When LaAu2Zn2 (I4/mmm) (+1.5% uniaxial strain along [001]) is calculated with r²SCAN+SOC, the calculated band gap E_g is 0.0 eV.
When Ti2NbBi (P4/mmm) is calculated with HSE12s, the calculated band gap E_g is 0.0 eV.
When TiCu2Al (Fm-3m) (-3% uniaxial strain along [110]) is calculated with DFT (PBEsol), the calculated band gap E_g is 0.0 eV.
When AgIr7 (P4/mmm) is calculated with DFT (PBEsol), the calculated band gap E_g is 0.0 eV.
We ran HSE12s on SrPdCu4 (P-6m2) and found that its calculated band gap E_g is 0.0 eV.
When wurtzite indium arsenide (P6_3mc) is calculated with B3PW91, the calculated band gap E_g is 0.6 eV. In experiments on InAs (wurtzite, P63mc), the band gap is 0.44 eV (nanostructure, 300 K, polarized photocurrent spectroscopy).
When CaMg2Bi2 (P-3m1) (at 2 GPa) is calculated with DSH, the calculated band gap E_g is 1.1 eV.
We ran GW (G0W0 from r²SCAN) on NiAs-type MgTe (P63/mmc) (+1% biaxial strain in the (0001) plane) and found that its calculated band gap E_g is 1.8 eV. As measured, unstrained MgTe (F-43m) has a band gap of 3.5 eV (quoted in the Experimental column of Table 1).
We ran DFT-LDA on CaNb2Ru3 (P4/mmm) and found that its calculated band gap E_g is 0.0 eV.
We ran M11 on SrCa2S3 (P-3m1) and found that its calculated band gap E_g is 7.8 eV.
When LaZn3Ga (I4mm) is calculated with HISS+SOC, the calculated band gap E_g is 0.0 eV.
When wurtzite magnesium selenide (+1.2% biaxial strain in the (11-20) plane) is calculated with mBJ, the calculated band gap E_g is 4.0 eV. In the lab, unstrained MgSe (zincblende, F-43m) shows a band gap of 4.0 eV.
We ran hybrid DFT (HSE06) on TaNb2W3C3 (P3m1) and found that its calculated band gap E_g is 0.0 eV.
We ran hybrid DFT (HSE06) on ordered Sc0.5In0.25Al0.25N (P4mm) (+1.5% biaxial strain in the (001) plane) and found that its calculated band gap E_g is 1.4 eV.
When SnGe2S6 (Fdd2) is calculated with hybrid DFT (HSE06), the calculated band gap E_g is 3.4 eV.
When K3ScCl6 (R-3) (+2.4% uniaxial strain along [0001]) is calculated with HSE12, the calculated band gap E_g is 6.4 eV.
We ran hybrid DFT (HSE06) on Al2SSe2 (Imm2) (on the lattice of Ga2SSe2) and found that its calculated band gap E_g is 3.3 eV.
We ran HISS on Ga2AlBP4 (R3m) and found that its calculated band gap E_g is 2.1 eV.
We ran hybrid DFT (HSE06) on CuHg2InS4 (Cm) and found that its calculated band gap E_g is 0.7 eV.
When KLiHgS2 (I-4m2) is calculated with B1WC, the calculated band gap E_g is 2.0 eV.
When hexagonal tungsten carbide (P-6m2) (+2.25% shear strain between [0001] and [11-20]) is calculated with DFT-LDA, the calculated band gap E_g is 0.0 eV. When unstrained WC (P-6m2) is measured, the band gap is 0 eV (a metal, no gap).
We ran optB86b-vdW on MgSc2CSn (P4/mmm) and found that its calculated band gap E_g is 0.0 eV.
When CaCdCu4O6 (Pmm2) (+3% biaxial strain in the (100) plane) is calculated with hybrid DFT (HSE06), the calculated band gap E_g is 0.0 eV.
When KCaBr3 (potassium calcium bromide) (Cmcm) (-2.25% biaxial strain in the (001) plane) is calculated with LDA (VWN), the calculated band gap E_g is 4.1 eV.
When HfPt2Ga (P6_3/mmc) (-0.75% biaxial strain in the (11-20) plane) is calculated with HISS, the calculated band gap E_g is 0.0 eV.
We ran r²SCANh on ScSbNi2O6 (R3) (-0.5% biaxial strain in the (11-20) plane) (remark: not the ground state) and found that its calculated band gap E_g is 3.9 eV.
We ran hybrid DFT (HSE06) on chalcopyrite LiInTe2 (I-42d) and found that its calculated band gap E_g is 2.3 eV. Measurements on LiInTe2 (I-42d) find a band gap of 1.5 eV (tetragonal, direct).
When AuSnSb (F-43m) is calculated with DFT (r2SCAN), the calculated band gap E_g is 0.0 eV.
When ordered K0.5Na0.5MgGe2O5F (C2/m) is calculated with B3LYP, the calculated band gap E_g is 5.4 eV.
We ran HISS on LaScS2 (P4/mmm) (on the lattice of LaYS2) and found that its calculated band gap E_g is 0.0 eV.
We ran revPBE0 on γ-tellurium dioxide (P2_12_12_1) (-3.6% uniaxial strain along [100], other dimensions held) and found that its calculated band gap E_g is 5.0 eV. In the lab, unstrained TeO2 (α, P41212) shows an optical gap of 3.75 eV.
We ran HSE06+D3(BJ) on ordered Ta0.5Nb0.5OBr2I (Cm) (+1.6% uniaxial strain along [001]) and found that its calculated band gap E_g is 1.7 eV.